Ga2Al2GeO8 (C2/m) was studied in Boltzmann equation in r²SCAN, where its fraction of the phonon thermal conductivity carried by interband tunneling at room temperature (r2SCAN BTE) equals 1.48 %, its r2SCAN Boltzmann-transport lattice thermal conductivity anisotropy (highest/lowest direction) at room temperature equals 2.63, its lattice contribution to the thermal conductivity along the least conducting axis at room temperature, calculated by solving the BTE with the r²SCAN functional equals 13.43 W m-1 K-1, its mean relative phonon linewidth at room temperature (BTE, r2SCAN) equals 0.96 %, its average κL at room temperature (BTE, r2SCAN) equals 22.36 W m-1 K-1 and its average lattice thermal conductivity at room temperature for a grain size of 20 nm (r2SCAN) equals 6.78 W m-1 K-1.

NaCu3O2 (Ibam) was studied in Boltzmann equation in r²SCAN, where its fraction of the phonon thermal conductivity carried by interband tunneling at room temperature (r2SCAN BTE) equals 6.43 %, its r2SCAN Boltzmann-transport lattice thermal conductivity anisotropy (highest/lowest direction) at room temperature equals 1.94, its lowest directional κL at room temperature (r2SCAN) equals 2.78 W m-1 K-1, its mean relative phonon linewidth at room temperature (BTE, r2SCAN) equals 2.31 % and its average κL at room temperature (BTE, r2SCAN) equals 4.20 W m-1 K-1.

Within Boltzmann equation in r²SCAN, CuAu-I In0.5Al0.5As is found to have a fraction of the phonon thermal conductivity carried by interband tunneling at room temperature (r2SCAN BTE) of 0.19 %, a lattice thermal conductivity anisotropy κ_max/κ_min at room temperature (r2SCAN) of 1.37, a lowest directional κL at room temperature (r2SCAN) of 20.49 W m-1 K-1, a mean fractional phonon linewidth ⟨Γ/ω⟩ at room temperature from r²SCAN of 0.4 % and an average κL at room temperature (BTE, r2SCAN) of 25.48 W m-1 K-1.

Within Boltzmann equation in r²SCAN, ZnAl10O16 (R3m) is found to have a fraction of the phonon thermal conductivity carried by interband tunneling at room temperature (r2SCAN BTE) of 6.38 %, a r2SCAN Boltzmann-transport lattice thermal conductivity anisotropy (highest/lowest direction) at room temperature of 1.01, a lattice contribution to the thermal conductivity along the least conducting axis at room temperature, calculated by solving the BTE with the r²SCAN functional of 21.96 W m-1 K-1, a mean relative phonon linewidth at room temperature (BTE, r2SCAN) of 0.78 %, an average κL at room temperature (BTE, r2SCAN) of 22.01 W m-1 K-1 and an average lattice thermal conductivity at room temperature for a grain size of 20 nm (r2SCAN) of 5.37 W m-1 K-1.

AgGaTe2 (I-42d) was studied in Boltzmann equation in r²SCAN, where its fraction of the phonon thermal conductivity carried by interband tunneling at room temperature (r2SCAN BTE) equals 5.01 %, its r2SCAN Boltzmann-transport lattice thermal conductivity anisotropy (highest/lowest direction) at room temperature equals 1.02, its lattice contribution to the thermal conductivity along the least conducting axis at room temperature, calculated by solving the BTE with the r²SCAN functional equals 1.69 W m-1 K-1, its mean relative phonon linewidth at room temperature (BTE, r2SCAN) equals 3.10 % and its average κL at room temperature (BTE, r2SCAN) equals 1.70 W m-1 K-1. When it is measured, the thermal conductivity is 1 W/(m K) (chalcopyrite, 300 K).

Within Boltzmann equation in r²SCAN, CaFe2O4-type CaCo2O4 is found to have a fraction of the phonon thermal conductivity carried by interband tunneling at room temperature (r2SCAN BTE) of 1.51 %, a r2SCAN Boltzmann-transport lattice thermal conductivity anisotropy (highest/lowest direction) at room temperature of 2.71, a lattice contribution to the thermal conductivity along the least conducting axis at room temperature, calculated by solving the BTE with the r²SCAN functional of 18.25 W m-1 K-1, a mean relative phonon linewidth at room temperature (BTE, r2SCAN) of 0.56 % and an orientationally averaged κ_lat at room temperature from r2SCAN of 29.0 W m-1 K-1.

MgBe2S3 (Cc) was studied in Boltzmann equation in r²SCAN, where its fraction of the phonon thermal conductivity carried by interband tunneling at room temperature (r2SCAN BTE) equals 1.28 %, its r2SCAN Boltzmann-transport lattice thermal conductivity anisotropy (highest/lowest direction) at room temperature equals 1.03, its lattice contribution to the thermal conductivity along the least conducting axis at room temperature, calculated by solving the BTE with the r²SCAN functional equals 21.75 W m-1 K-1, its mean relative phonon linewidth at room temperature (BTE, r2SCAN) equals 0.65 % and its orientationally averaged κ_lat at room temperature from r2SCAN equals 22.1 W m-1 K-1.

Within Boltzmann equation in r²SCAN, stannite Cu2HgGeTe4 (I-42m) is found to have a fraction of the phonon thermal conductivity carried by interband tunneling at room temperature (r2SCAN BTE) of 2.67 % and a mean relative phonon linewidth at room temperature (BTE, r2SCAN) of 2.31 %.

Within Boltzmann equation in r²SCAN+rVV10, KAgZrTe3 (P2_1/m) is found to have a fraction of the phonon thermal conductivity carried by interband tunneling at room temperature (r2SCAN BTE) of 12.66 %, a r2SCAN Boltzmann-transport lattice thermal conductivity anisotropy (highest/lowest direction) at room temperature of 3.64, a lattice contribution to the thermal conductivity along the least conducting axis at room temperature, calculated by solving the BTE with the r²SCAN functional of 0.48 W m-1 K-1, a mean relative phonon linewidth at room temperature (BTE, r2SCAN) of 3.47 % and an average κL at room temperature (BTE, r2SCAN) of 1.09 W m-1 K-1.

Within Boltzmann equation in r²SCAN, AlSiCN (P3m1) is found to have a fraction of the phonon thermal conductivity carried by interband tunneling at room temperature (r2SCAN BTE) of 0.02 %, a r2SCAN Boltzmann-transport lattice thermal conductivity anisotropy (highest/lowest direction) at room temperature of 1.44, a lattice contribution to the thermal conductivity along the least conducting axis at room temperature, calculated by solving the BTE with the r²SCAN functional of 231.93 W m-1 K-1, a mean relative phonon linewidth at room temperature (BTE, r2SCAN) of 0.18 % and an orientationally averaged κ_lat at room temperature from r2SCAN of 300.21 W m-1 K-1.

Within Boltzmann equation in r²SCAN+rVV10, ordered Mg0.5Zn0.5S (P-4m2) is found to have a fraction of the phonon thermal conductivity carried by interband tunneling at room temperature (r2SCAN BTE) of 0.54 %, a r2SCAN Boltzmann-transport lattice thermal conductivity anisotropy (highest/lowest direction) at room temperature of 1.24, a lattice contribution to the thermal conductivity along the least conducting axis at room temperature, calculated by solving the BTE with the r²SCAN functional of 15.45 W m-1 K-1, a mean relative phonon linewidth at room temperature (BTE, r2SCAN) of 1.01 % and an average κL at room temperature (BTE, r2SCAN) of 17.94 W m-1 K-1.

Within Boltzmann equation in r²SCAN, BaY2Te4 (Pnma) is found to have a fraction of the phonon thermal conductivity carried by interband tunneling at room temperature (r2SCAN BTE) of 10.94 %, a r2SCAN Boltzmann-transport lattice thermal conductivity anisotropy (highest/lowest direction) at room temperature of 2.38, a lattice contribution to the thermal conductivity along the least conducting axis at room temperature, calculated by solving the BTE with the r²SCAN functional of 1.06 W m-1 K-1, a mean fractional phonon linewidth ⟨Γ/ω⟩ at room temperature from r²SCAN of 1.4 % and an average κL at room temperature (BTE, r2SCAN) of 1.62 W m-1 K-1.

Within Boltzmann equation in r²SCAN, CuHgSe2 (I-42d) is found to have a fraction of the phonon thermal conductivity carried by interband tunneling at room temperature (r2SCAN BTE) of 6.05 % and a mean relative phonon linewidth at room temperature (BTE, r2SCAN) of 4.58 %.

zinc-blende aluminum arsenide was studied in Boltzmann equation in r²SCAN, where its fraction of the phonon thermal conductivity carried by interband tunneling at room temperature (r2SCAN BTE) equals 0.32 %, its r2SCAN Boltzmann-transport lattice thermal conductivity anisotropy (highest/lowest direction) at room temperature equals 1.00, its lattice contribution to the thermal conductivity along the least conducting axis at room temperature, calculated by solving the BTE with the r²SCAN functional equals 102.26 W m-1 K-1, its mean relative phonon linewidth at room temperature (BTE, r2SCAN) equals 0.28 %, its average κL at room temperature (BTE, r2SCAN) equals 102.26 W m-1 K-1 and its average lattice thermal conductivity at room temperature for a grain size of 20 nm (r2SCAN) equals 9.43 W m-1 K-1. In the lab, AlAs (F-43m) shows a thermal conductivity of 91 W/(m K) (300 K, handbook value).

LiGaGeO4 (Imma) was studied in Boltzmann equation in r²SCAN, where its fraction of the phonon thermal conductivity carried by interband tunneling at room temperature (r2SCAN BTE) equals 2.55 %, its r2SCAN Boltzmann-transport lattice thermal conductivity anisotropy (highest/lowest direction) at room temperature equals 1.25, its lattice contribution to the thermal conductivity along the least conducting axis at room temperature, calculated by solving the BTE with the r²SCAN functional equals 16.93 W m-1 K-1, its mean relative phonon linewidth at room temperature (BTE, r2SCAN) equals 1.36 % and its orientationally averaged κ_lat at room temperature from r2SCAN equals 18.7 W m-1 K-1.

Within Boltzmann equation in r²SCAN+rVV10, Sn3Te4 (R-3m) is found to have a fraction of the phonon thermal conductivity carried by interband tunneling at room temperature (r2SCAN BTE) of 5.50 % and a mean phonon Γ/ω (r2SCAN+vdW, 300 K) of 1.9 %.

ZnMnAl4Se8 (P-4) was studied in Boltzmann equation in r²SCAN+rVV10, where its fraction of the phonon thermal conductivity carried by interband tunneling at room temperature (r2SCAN BTE) equals 1.00 % and its mean relative phonon linewidth at room temperature (BTE, r2SCAN) equals 0.80 %.

Within Boltzmann equation in r²SCAN+rVV10, BiGeTe3 (P-31m) is found to have a fraction of the phonon thermal conductivity carried by interband tunneling at room temperature (r2SCAN BTE) of 4.21 %, a r2SCAN Boltzmann-transport lattice thermal conductivity anisotropy (highest/lowest direction) at room temperature of 2.92, a lattice contribution to the thermal conductivity along the least conducting axis at room temperature, calculated by solving the BTE with the r²SCAN functional of 0.87 W m-1 K-1, a mean relative phonon linewidth at room temperature (BTE, r2SCAN) of 1.57 % and an average κL at room temperature (BTE, r2SCAN) of 1.98 W m-1 K-1.

perovskite barium stannate was studied in Boltzmann equation in r²SCAN, where its fraction of the phonon thermal conductivity carried by interband tunneling at room temperature (r2SCAN BTE) equals 3.55 %, its r2SCAN Boltzmann-transport lattice thermal conductivity anisotropy (highest/lowest direction) at room temperature equals 1.00, its lowest directional κL at room temperature (r2SCAN) equals 8.42 W m-1 K-1, its mean relative phonon linewidth at room temperature (BTE, r2SCAN) equals 2.28 % and its average κL at room temperature (BTE, r2SCAN) equals 8.42 W m-1 K-1. Measurements on it find a thermal conductivity of 9.7 W/(m K) (ceramic, 298 K, 95% dense, laser flash).

Within Boltzmann equation in r²SCAN+rVV10, AgZnGaSe3 (Cm) is found to have a fraction of the phonon thermal conductivity carried by interband tunneling at room temperature (r2SCAN BTE) of 5.53 %, a r2SCAN Boltzmann-transport lattice thermal conductivity anisotropy (highest/lowest direction) at room temperature of 1.47, a lattice contribution to the thermal conductivity along the least conducting axis at room temperature, calculated by solving the BTE with the r²SCAN functional of 1.60 W m-1 K-1, a mean relative phonon linewidth at room temperature (BTE, r2SCAN) of 3.37 %, an average κL at room temperature (BTE, r2SCAN) of 1.88 W m-1 K-1 and an average lattice thermal conductivity at room temperature for a grain size of 20 nm (r2SCAN+rVV10) of 0.898 W m-1 K-1.

AgZn2GaSe4 (Cm) was studied in Boltzmann equation in r²SCAN+rVV10, where its fraction of the phonon thermal conductivity carried by interband tunneling at room temperature (r2SCAN BTE) equals 9.00 %, its r2SCAN Boltzmann-transport lattice thermal conductivity anisotropy (highest/lowest direction) at room temperature equals 1.48, its lattice contribution to the thermal conductivity along the least conducting axis at room temperature, calculated by solving the BTE with the r²SCAN functional equals 1.18 W m-1 K-1, its mean relative phonon linewidth at room temperature (BTE, r2SCAN) equals 4.50 %, its average κL at room temperature (BTE, r2SCAN) equals 1.40 W m-1 K-1 and its average lattice thermal conductivity at room temperature for a grain size of 20 nm (r2SCAN+rVV10) equals 0.910 W m-1 K-1.

chalcopyrite cadmium silicon arsenide was studied in Boltzmann equation in r²SCAN+rVV10, where its fraction of the phonon thermal conductivity carried by interband tunneling at room temperature (r2SCAN BTE) equals 1.52 %, its r2SCAN Boltzmann-transport lattice thermal conductivity anisotropy (highest/lowest direction) at room temperature equals 1.16, its lattice contribution to the thermal conductivity along the least conducting axis at room temperature, calculated by solving the BTE with the r²SCAN functional equals 6.81 W m-1 K-1, its mean relative phonon linewidth at room temperature (BTE, r2SCAN) equals 1.02 % and its average κL at room temperature (BTE, r2SCAN) equals 7.53 W m-1 K-1.

indium gallium zinc oxide (R3m) was studied in Boltzmann equation in r²SCAN, where its fraction of the phonon thermal conductivity carried by interband tunneling at room temperature (r2SCAN BTE) equals 0.99 %, its r2SCAN Boltzmann-transport lattice thermal conductivity anisotropy (highest/lowest direction) at room temperature equals 1.51, its lattice contribution to the thermal conductivity along the least conducting axis at room temperature, calculated by solving the BTE with the r²SCAN functional equals 16.75 W m-1 K-1, its mean relative phonon linewidth at room temperature (BTE, r2SCAN) equals 1.37 % and its average κL at room temperature (BTE, r2SCAN) equals 22.39 W m-1 K-1.

Within Boltzmann equation in r²SCAN+rVV10, CoSbS (P213) is found to have a fraction of the phonon thermal conductivity carried by interband tunneling at room temperature (r2SCAN BTE) of 0.46 %, a r2SCAN Boltzmann-transport lattice thermal conductivity anisotropy (highest/lowest direction) at room temperature of 1.00, a lattice contribution to the thermal conductivity along the least conducting axis at room temperature, calculated by solving the BTE with the r²SCAN functional of 16.38 W m-1 K-1, a mean relative phonon linewidth at room temperature (BTE, r2SCAN) of 0.33 % and an average κL at room temperature (BTE, r2SCAN) of 16.38 W m-1 K-1. Measurements on CoSbS (phase not stated) find a thermal conductivity of 9.6 W/(m K) (298 K).

Within Boltzmann equation in r²SCAN, Cu2MgSiSe4 (Pmn2_1) is found to have a fraction of the phonon thermal conductivity carried by interband tunneling at room temperature (r2SCAN BTE) of 3.62 %, a r2SCAN Boltzmann-transport lattice thermal conductivity anisotropy (highest/lowest direction) at room temperature of 1.21, a lowest directional κL at room temperature (r2SCAN) of 3.07 W m-1 K-1, a mean relative phonon linewidth at room temperature (BTE, r2SCAN) of 2.34 % and an average κL at room temperature (BTE, r2SCAN) of 3.50 W m-1 K-1.

Within Boltzmann equation in r²SCAN, GaAlTe3 (Cc) is found to have a fraction of the phonon thermal conductivity carried by interband tunneling at room temperature (r2SCAN BTE) of 1.15 %, a r2SCAN Boltzmann-transport lattice thermal conductivity anisotropy (highest/lowest direction) at room temperature of 1.51, a lattice contribution to the thermal conductivity along the least conducting axis at room temperature, calculated by solving the BTE with the r²SCAN functional of 3.28 W m-1 K-1, a mean fractional phonon linewidth ⟨Γ/ω⟩ at room temperature from r²SCAN of 0.9 % and an average κL at room temperature (BTE, r2SCAN) of 4.14 W m-1 K-1.

Within Boltzmann equation in r²SCAN, magnesium aluminate spinel is found to have a fraction of the phonon thermal conductivity carried by interband tunneling at room temperature (r2SCAN BTE) of 3.40 %, a r2SCAN Boltzmann-transport lattice thermal conductivity anisotropy (highest/lowest direction) at room temperature of 1.00, a lattice contribution to the thermal conductivity along the least conducting axis at room temperature, calculated by solving the BTE with the r²SCAN functional of 35.72 W m-1 K-1, a mean relative phonon linewidth at room temperature (BTE, r2SCAN) of 0.77 % and an orientationally averaged κ_lat at room temperature from r2SCAN of 35.72 W m-1 K-1. Experiment gives MgAl2O4 (Fd-3m) a thermal conductivity of 0.15 W/(cm K), or 15 W/(m K) (spinel, single crystal, 298 K).

Lu2MoO6 (C2/c) was studied in Boltzmann equation in r²SCAN, where its fraction of the phonon thermal conductivity carried by interband tunneling at room temperature (r2SCAN BTE) equals 21.45 %, its r2SCAN Boltzmann-transport lattice thermal conductivity anisotropy (highest/lowest direction) at room temperature equals 1.44, its lattice contribution to the thermal conductivity along the least conducting axis at room temperature, calculated by solving the BTE with the r²SCAN functional equals 2.21 W m-1 K-1, its mean relative phonon linewidth at room temperature (BTE, r2SCAN) equals 2.58 % and its orientationally averaged κ_lat at room temperature from r2SCAN equals 2.6 W m-1 K-1.

Ba2Zr7O16 (R-3) was studied in Boltzmann equation in r²SCAN, where its fraction of the phonon thermal conductivity carried by interband tunneling at room temperature (r2SCAN BTE) equals 14.00 %, its r2SCAN Boltzmann-transport lattice thermal conductivity anisotropy (highest/lowest direction) at room temperature equals 1.33, its lowest directional κL at room temperature (r2SCAN) equals 4.50 W m-1 K-1, its mean relative phonon linewidth at room temperature (BTE, r2SCAN) equals 2.60 % and its average κL at room temperature (BTE, r2SCAN) equals 4.95 W m-1 K-1.

scheelite-type yttrium arsenate was studied in Boltzmann equation in r²SCAN, where its fraction of the phonon thermal conductivity carried by interband tunneling at room temperature (r2SCAN BTE) equals 2.59 %, its r2SCAN Boltzmann-transport lattice thermal conductivity anisotropy (highest/lowest direction) at room temperature equals 1.46, its lattice contribution to the thermal conductivity along the least conducting axis at room temperature, calculated by solving the BTE with the r²SCAN functional equals 8.88 W m-1 K-1, its mean relative phonon linewidth at room temperature (BTE, r2SCAN) equals 1.05 %, its average κL at room temperature (BTE, r2SCAN) equals 11.62 W m-1 K-1 and its average lattice thermal conductivity at room temperature for a grain size of 20 nm (r2SCAN) equals 5.05 W m-1 K-1.

chalcopyrite silver aluminum selenide was studied in Boltzmann equation in r²SCAN, where its fraction of the phonon thermal conductivity carried by interband tunneling at room temperature (r2SCAN BTE) equals 14.90 %, its r2SCAN Boltzmann-transport lattice thermal conductivity anisotropy (highest/lowest direction) at room temperature equals 1.28, its lattice contribution to the thermal conductivity along the least conducting axis at room temperature, calculated by solving the BTE with the r²SCAN functional equals 0.72 W m-1 K-1, its mean relative phonon linewidth at room temperature (BTE, r2SCAN) equals 4.43 % and its orientationally averaged κ_lat at room temperature from r2SCAN equals 0.852 W m-1 K-1.

AgCuZnGeTe4 (I-4) was studied in Boltzmann equation in r²SCAN+rVV10, where its fraction of the phonon thermal conductivity carried by interband tunneling at room temperature (r2SCAN BTE) equals 2.64 % and its mean relative phonon linewidth at room temperature (BTE, r2SCAN) equals 2.08 %.